Simulation summary

With RPA@r2SCAN, we obtain for MgSc2SiO6 in P-6m2 a formation energy of -3.22 eV per atom.
With PET-MAD-S 1.6+D3(BJ) (machine-learned potential), we obtain for ScInBr6 in Fm-3m a formation energy of -1.44 eV per atom.
Experimentally, GeS2 (P21/c) has a formation enthalpy of -125 kJ/mol, or -0.431 eV per atom (at 298 K, by fluorine bomb calorimetry). With RPA@r2SCAN, we obtain for CdI2-type GeS2 a formation energy of -0.39 eV per atom.
With LDA, we obtain for Sr2MnNbO6 in Fm-3m (relaxed from Fm-3m) (remark: doubtful: it includes the strain energy of another functional's geometry) a formation energy of -3.08 eV per atom.
With r²SCAN, we obtain for Ca2Ir4ZnPb3 in P-4m2 a formation energy of -0.14 eV per atom.
Calculations on CaNi3SiGe3O12 in R-3 with MS1 (remark: doubtful: it includes the strain energy of another functional's geometry) yield a formation energy of -1.68 eV per atom.
With RPA@r2SCAN, we obtain for Mg2AgO6Br in R3 a formation energy of -0.84 eV per atom.
Calculations on Fe2Co5Zn in I4/mmm with optPBE-vdW (remark: doubtful: it includes the strain energy of another functional's geometry) yield a formation energy of 0.01 eV per atom.
With r²SCAN, we obtain for Co2Al2Cu3 in I4mm a formation energy of -0.17 eV per atom.
Calculations on Ir2PtPd in P4/mmm with mBEEF yield a formation energy of 0.16 eV per atom.
With vdW-DF3-opt2, we obtain for HfTe2 in P63mc a formation energy of -0.81 eV per atom.
Calculations on ScNi2Si3 in I4/mmm with PET-OMat-S (machine-learned potential) yield a formation energy of -0.67 eV per atom.
With GGA-PBEsol, we obtain for ScAgHfTe4 in Imma a formation energy of -0.77 eV per atom.
With r²SCAN, we obtain for FeRhAg in P4/nmm (remark: not the ground state; doubtful: it includes the strain energy of another functional's geometry) a formation energy of 0.13 eV per atom.
With RPA@r2SCAN, we obtain for Ca2Se3 in P-1 (remark: doubtful: it includes the strain energy of another functional's geometry) a formation energy of -1.65 eV per atom.
Calculations on MgInF5 in Immm with AM05 (remark: doubtful: it includes the strain energy of another functional's geometry) yield a formation energy of -2.79 eV per atom.
With PET-OMat-S (machine-learned potential), we obtain for Gd3Pd3AlGa2 in Amm2 a formation energy of -0.86 eV per atom.
With SevenNet-0 (machine-learned potential), we obtain for AgIn2H7 in R-3m a formation energy of 0.38 eV per atom.
Calculations on C13H6F4O4S in P212121 with rVV10 yield a formation energy of -0.53 eV per atom.
Calculations on Fr2AgBr6 in Fm-3m with PET-MAD-S 1.6 (machine-learned potential) yield a formation energy of -1.15 eV per atom.
Calculations on TaMo3Te8 in Imm2 with r2SCAN+rVV10 yield a formation energy of -0.32 eV per atom.
In experiments on IrO2 (P42/mnm), the formation enthalpy is -241.5 kJ/mol (298 K). Calculations on IrO2 in P42/mnm with GGA-PBEsol yield a formation energy of -0.89 eV per atom.
With r²SCAN, we obtain for ZrRuCoGa in P-42m (remark: doubtful: it includes the strain energy of another functional's geometry) a formation energy of -0.53 eV per atom.
Calculations on MoSnSSe3 in Cm with rev-vdW-DF2 yield a formation energy of -0.39 eV per atom.